Computed values

HgTe [F-43m], +1% uniaxial strain along [111]; SG4; volume 34.7 Å³ per atom; vs experimental value: unstrained HgTe (F-43m): volume = 33.85 Å³/atom (diffraction)
InIr2Y2 [Immm]; r2SCAN meta-GGA; formation energy -0.86 eV per atom
PtPbSbO6 [P312]; HSE06 hybrid DFT; calculated band gap 0.00 eV
Cr2SrC2 [I4/mmm], (001) plane strained biaxially by +0.5%; PET-OMat-S (machine-learned potential) (remark: without LO-TO splitting); highest zone-center phonon 585 cm⁻¹